DFT results

compound, symmetry, case, method, volume [Å³ per atom], observed
Hg3ZnSSe3, R3m, -, Stillinger-Weber (force field), 26.0, -
Co-Ni-Fe compound CoNi2Fe3, P3m1, -, PET-OMat-S (machine-learned potential), 11.3, -
Bi2ScFeO6, R3, -, PBE, 13.6, -
PbSiC2, P-4m2, -, PET-OMAD-S (machine-learned potential), 13.8, -
TaNbW2Mo2, Amm2, -, PBEsol, 16.1, -
MnFePd3Ni3, P-4m2, -1.6% biaxial strain in the (100) plane, PET-OMat-S (machine-learned potential), 12.9, -
orthorhombic Cu3AsS4, -, +1% biaxial strain in the (001) plane, PBE+D3(BJ), 18.3, unstrained Cu3AsS4 (Pmn21): volume 18.37 Å³/atom (diffraction)
ordered Cs0.5Rb0.5PbI3, P4/mmm, at 3 GPa, PET-MAD-S 1.6 (machine-learned potential), 44.3, -
ZB GaAs, -, -, PBEsol+D3(BJ), 22.0, volume 22.59 Å³/atom (diffraction)
GeSb2Se2Te2, R-3m, +3% biaxial strain in the (0001) plane, PBEsol, 27.0, -
FeCoB, Ima2, +1.5% biaxial strain in the (001) plane, MACE-MPA-0 (machine-learned potential), 9.0, -
Li2H2OSe, Pm, -, PBE+D3(BJ), 11.8, -
CoNiSn4, R-3m, -, PET-OMat-S (machine-learned potential), 20.1, -
magnesium cadmium zinc oxide (Mg2Cd2Zn3O7), R3m, -1.2% biaxial strain in the (0001) plane, SevenNet-0 (machine-learned potential), 13.4, -
ordered Ba0.5Sr0.5TiO3, Cm, +3% biaxial strain in the (001) plane, r²SCAN, 12.9, -
tantalum tungsten nitride (TaWN2), P4/mmm, -, revTPSS, 10.4, -
Ti12BCSi4, P-62m, -1.6% biaxial strain in the (0001) plane, SevenNet-l3i5 (machine-learned potential), 14.3, -
ordered NaTa0.5Nb0.5O3, R3, +1.5% biaxial strain in the (0001) plane, r²SCAN, 12.1, -
InB7P5As3, Cm, -, PET-OMAD-S (machine-learned potential), 13.7, -
CsHgAs3O6, R3, -, PBEsol, 20.0, -
marcasite FeS2, Pnnm, -, r²SCAN, 13.5, volume 13.61 Å³/atom (diffraction)
zirconium iron hydride (ZrFeH2), Cmmm, -, MACE-MPA-0 (machine-learned potential), 9.0, -
hcp Gd, P6_3/mmc, -, CHGNet 0.3.0 (machine-learned potential), 33.1, "volume 33.05 Å³/atom (106 K, diffraction)"
K3Na2Cl5, Immm, -0.5% uniaxial strain along [010], PBE, 28.8, -
Ga2AlP3, I-4m2, -1.5% biaxial strain in the (001) plane, PBEsol, 19.9, -
Ag, Fm-3m, -2% uniaxial strain along [001], PBE, 17.7, "unstrained Ag (Fm-3m): volume 17.05 Å³/atom (293 K, diffraction)"
gold manganese titanium oxide (AuMn2TiO4), Pmmm, -, MACE-MPA-0 (machine-learned potential), 12.2, -
Zr-Ti compound ZrTi2, I4/mmm, -, PET-OMAD-S (machine-learned potential), 18.5, -
Cu-Ni-Sn compound Cu2NiSn, Cmcm, -, PET-OMat-S (machine-learned potential), 13.8, Cu2NiSn (Fm-3m): volume 13.26 Å³/atom (diffraction)
NaOsCa2O6, Fm-3m, -, MACE-MPA-0 (machine-learned potential), 13.0, -
Co3Pt2Ni3, P-4m2, +1.6% biaxial strain in the (001) plane, LDA, 11.5, -
Sb, Im-3m, -, PET-OMAD-S (machine-learned potential), 25.9, Sb (R-3m): volume 30.20 Å³/atom (diffraction)